Simulation summary

silver rhodium sulfide (AgRhS2) (P3m1) by r²SCAN => harmonic mean of the directional hole effective masses 1.081 m₀, E − E(R-3m) 62.14 meV atom⁻¹
Sc3Pd2Al3Si (P-62m) by optB88-vdW => electronic DOS in a window of about ±0.2 eV centered on the Fermi energy 0.439 states/eV per atom
Heusler AuAgZn2 by r2SCAN-L => electronic DOS in a window of about ±0.2 eV centered on the Fermi energy 0.237 states/eV per atom, mean carrier speed at the Fermi energy 14.30 10⁵ m/s
AlVO4 (aluminum vanadate) (F-43m), at a pressure of 1.5 GPa by PBEsol => min. optical phonon freq. at Γ (imag. as negative) -68.80 1/cm
Sr-Ca-Rh-Sn compound SrCa3Rh4Sn4 (I4mm) by PBEsol => volume per atom 23.2 Å³/atom
La-Sc-Zn compound LaSc2Zn (P4mm) by PBEsol => Debye temperature (elastic) 259.9 K
Ag-Au-In compound Ag2AuIn (P4/mmm) by r²SCAN => enthalpy of formation -0.11 eV atom⁻¹
zincblende cadmium sulfide (F-43m) by vdW-DF-cx => volume per atom 25.0 Å³/atom [expt.: volume 24.81 Å³/atom (diffraction)]
BiInO3 (bismuth indate) (R3c) by evGW@r2SCAN => calculated minimum direct band gap 4.760 eV
Lu-Zr-In compound Lu2ZrIn (P4/mmm), at the lattice parameters of Sc2ZrIn by optB88-vdW => calculated VBM–CBM gap 0.00 eV
lutetium gallium aluminum phosphide (LuGa3Al2P6) (P3m1) by MACE-MPA-0 (machine-learned potential) => enthalpy of formation -0.55 eV atom⁻¹
LiNi2Sb (Fm-3m) by OFR2 => enthalpy of formation -0.28 eV atom⁻¹
barium strontium arsenide (Ba2SrAs2) (P-3m1), biaxially strained by +1.5% in the (0001) plane by r²SCAN => calculated VBM–CBM gap 0.62 eV
Ti2V3C4 (C2/m), at 8 GPa by r²SCAN => electronic DOS in a window of about ±0.2 eV centered on the Fermi energy 0.398 states/eV per atom
In2Ge2O7 (indium germanate) (C2/m), at the lattice parameters of Y2Ge2O7 by r²SCAN => min. optical phonon freq. at Γ (imag. as negative) 68.13 1/cm, average high-frequency dielectric constant 3.801, directionally averaged long-wavelength refractive index 1.950
lutetium gallium aluminum sulfide (LuGaAl2S6) (R3m) by HSE06 => calculated minimum direct band gap 2.287 eV
strontium yttrium gold selenide (SrYAuSe3) (Cmcm) by r²SCAN => harmonic mean of the directional hole effective masses 0.423 m₀, highest zone-center phonon frequency of the computed cell 190.4 1/cm
Ti-Pb compound Ti3Pb (Cmcm) by BEEF-vdW => enthalpy of formation -0.02 eV atom⁻¹
Sc2InYN4 (Cmmm) by rMS-RPBEl => enthalpy of formation -1.15 eV atom⁻¹
Ta2Pd3Ag (P4mm) by MACE-MPA-0 (machine-learned potential) (remark: doubtful: the cell is unstable against strain in DFT) => Hill-averaged shear modulus GH 58.11 GPa, E_VRH 158.7 GPa, stiffness matrix element C11 231.8 GPa, stiffness matrix element C12 215.6 GPa, stiffness matrix element C13 137.2 GPa, stiffness matrix element C33 334.5 GPa
Pb3Sn3Se4S2 (P1) by LDA => enthalpy of formation -0.51 eV atom⁻¹
SiSe2F5 (C2/m) by r2SCAN+D4 => electronic DOS in a window of about ±0.4 eV centered on the Fermi energy 0.124 states/eV per atom
MgHfIrZn (F-43m), on the lattice of MgTiIrZn by BLYP => calculated VBM–CBM gap 0.00 eV
vanadium gallium carbide (V6Ga2C) (Immm) by LDA (remark: doubtful: it includes the strain energy of another functional's geometry) => enthalpy of formation -0.31 eV atom⁻¹
Sr-Ni compound Sr2Ni3 (Immm) by optB86b-vdW (remark: doubtful: it includes the strain energy of another functional's geometry) => enthalpy of formation -0.05 eV atom⁻¹
barium hafnium phosphide (BaHfP2) (R-3m) by PBEsol (remark: without LO-TO splitting) => ω_max(Γ) 317 1/cm
InGeSb2 (R-3m), at the lattice parameters of InSnSb2 by PBEsol (remark: without LO-TO splitting) => ω_max(Γ) 117 1/cm
Y-Zn-Ga compound YZnGa (P6_3mc), at a pressure of 12 GPa by r²SCAN => volume per atom 17.7 Å³/atom
barium iridium zinc nitride (Ba2IrZnN) (P4/mmm), -2% uniaxial strain parallel to [110] by N12 => min. optical phonon freq. at Γ (imag. as negative) -43.53 1/cm
Gd2Co2Si3Ge3 (C2) by MACE-MPA-0 (machine-learned potential) => enthalpy of formation -0.60 eV atom⁻¹
SiO2 (P21) by N12-SX => calculated VBM–CBM gap 7.67 eV [expt.: SiO2 (quartz, P3121): band gap 9.0 eV (approximate)]
GaAl3As2BiSb (Cm) by r²SCAN => enthalpy of formation -0.31 eV atom⁻¹